crystal, symmetry, case, functional, remark, result, lab value
RbZnAs, "P4/nmm, No. 129", -, GGA-PBEsol, -, formation energy -0.40 eV/atom, -
Sc₃Se₂S₂, "C2/m, No. 12", "(001) biaxial strain, ε = +1%", MS-PBEl, -, calculated band gap 0.00 eV, -
ZrNi₂In, "P6₃/mmc, No. 194", -, PBEsol+DMFT, -, largest lasting moment of a d shell in the paramagnet 0.060 μB; largest instantaneous moment of a d shell 1.015 μB; mass enhancement of the quasiparticles 1.195, -
InGaP₂, "Pmc2₁, No. 26", -, HSE, -, calculated smallest direct gap 1.835 eV, "InGaP2 (alloy, F-43m): band gap 1.9 eV (295 K)"
magnesium telluride, "R3m, No. 160", external pressure of 0.5 GPa, LC-ωPBE, -, calculated band gap 7.92 eV, "MgTe (zincblende, F-43m) at ambient pressure: band gap 3.4 eV (direct, low temperature)"
CaScSb, "P4/nmm, No. 129", -, PET-OMAD-S (machine-learned potential), -, shear modulus (Hill average) 31.60 GPa; Young's modulus (Hill average) 77.91 GPa; elastic constant C11 82.88 GPa; elastic constant C12 29.03 GPa; elastic constant C13 28.76 GPa; elastic constant C33 99.80 GPa, -
Mn2Fe2PdNi, P2/m, -, r²SCAN, -, lowest optical phonon at the zone centre (negative if imaginary) 86.27 cm⁻¹, -
Sn3PtS6Se2, P3m1, "+2.4% uniaxial strain along [11-20], other dimensions held", r²SCAN+D3(BJ), -, lowest optical phonon at the zone centre (negative if imaginary) 15.32 cm⁻¹, -
TiNbAu, P4/nmm, -, TM, -, density of states within about 0.2 eV of the Fermi level 0.929 states/eV per atom, -
AgZnSn, "P6₃mc, No. 186", -, MS1, doubtful: it includes the strain energy of another functional's geometry, formation energy 0.09 eV/atom, -
SrAgAuAl₃, "P6₃/mmc, No. 194", -, HSE, -, volume 20.1 Å³/atom, -
IGZO, "R3m, No. 160", uniaxially strained by -2% along [0001], r²SCAN, -, lattice constant a 3.333 Å; lattice constant c 25.25 Å; density 6.440 g/cm³; mean distance to the nearest neighbour 1.972 Å; shortest distance from Ga to its first shell of neighbours 1.923 Å; longest distance from Ga to its first shell of neighbours 1.945 Å, "InGaZnO4 (R-3m): density 6.1 g/cm³ (single crystal, epitaxial film, X-ray reflectivity)"
Cd3PbS3Te, P3m1, -, GGA-PBEsol, -, volume 29.2 Å³/atom, -
CuAu-ordered copper indium sulfide, -, "(001) plane strained biaxially by +1%, remaining dimensions unchanged", PET-MAD-S 1.6+D3(BJ) (machine-learned potential), -, lowest optical phonon at the zone centre (negative if imaginary) 65.02 cm⁻¹, -
Mn2Co2HfZrSi4, C222, -, GGA-PBEsol, -, bulk modulus 196 GPa, -
Hg5S2Se2Te, I-4m2, -, r²SCAN, -, volume 29.2 Å³/atom, -
CuAsS, P-3m1, -2.4% biaxial strain in the (10-10) plane, GGA-PBEsol, -, volume 18.4 Å³/atom, "unstrained CuAsS (Pnma): volume 19.35 Å³/atom (298 K, diffraction)"
Cu2ZnSiS4, Pmn21, +0.75% biaxial strain in the (001) plane, GGA-PBEsol, -, volume 17.7 Å³/atom, "unstrained Cu2ZnSiS4 (Pmn21): volume 18.26 Å³/atom (296 K, diffraction)"
MgCd₄S₅, "Imm2, No. 44", -, r²SCAN+D3(BJ), -, hole mass (harmonic mean over directions) 0.471 m_e, -
stannite-type CuMn2InSe4, I-42m, -0.75% biaxial strain in the (001) plane, LDA, -, net magnetic moment 0.00 μB/atom, -
CaScPt₂Al, "I4̄m2, No. 119", -, PET-OMAD-S (machine-learned potential), -, bulk modulus 100 GPa, -
PbGeSi₄, "P3m1, No. 156", -, r²SCAN, -, volume 23.4 Å³/atom, -
Mg₂Cd₃S₂Se₃, "R3m, No. 160", -, PET-OMAD-S (machine-learned potential), -, shear modulus (Hill average) 14.65 GPa; Young's modulus (Hill average) 40.20 GPa; elastic constant C11 76.65 GPa; elastic constant C12 43.11 GPa; elastic constant C13 37.09 GPa; elastic constant C33 82.01 GPa, -
SrAg₄Sb₂, "R3̄m, No. 166", uniaxially strained by +1% along [112̄0], PET-OMat-S (machine-learned potential), -, "energy relative to the unstrained cell 0.232 meV/atom; uniaxial stress, positive in tension 0.341 GPa", -
CsCl-type RuSi, Pm-3m, -, LDA, -, volume 12.2 Å³/atom, -
Na3TaS4, I-42m, -, r²SCAN, -, static dielectric constant 5.6, -
Sr₂CaPbTe₄, "P2/m, No. 10", -, r²SCAN, -, static dielectric constant 17.3, -
ReIr₅, "Cmmm, No. 65", "(001) biaxial strain, ε = -1.5%", LDA, -, "density of states within about 0.2 eV of the Fermi level 0.766 states/eV per atom; energy relative to the unstrained cell 13.73 meV/atom; mean in-plane stress, positive in tension -10.89 GPa", -
RhAl₃S₆, "R3̄, No. 148", -, PET-OMat-S (machine-learned potential), -, shear modulus (Hill average) 51.26 GPa; Young's modulus (Hill average) 128.0 GPa; elastic constant C11 165.7 GPa; elastic constant C12 49.52 GPa; elastic constant C13 50.33 GPa; elastic constant C33 135.2 GPa, -
Hf3Co6Al2In, Immm, -, MACE-MPA-0 (machine-learned potential), -, shear modulus (Hill average) 87.83 GPa; Young's modulus (Hill average) 226.2 GPa; highest zone-centre vibration of the computed cell 299.5 cm⁻¹; energy of mixing from HfCo2Al and HfCo2In in the Fm-3m structure 9.858 meV/atom; Poisson's ratio (Hill average) 0.288; longitudinal speed of sound in a polycrystal 5.318 km/s, -
MgZn₃O₄, "Cmmm, No. 65", -, r²SCAN, -, formation energy -1.93 eV/atom, -
LuTaN₂O, "Pmc2₁, No. 26", in the LaTaN₂O lattice, HSE, -, calculated band gap 2.45 eV, -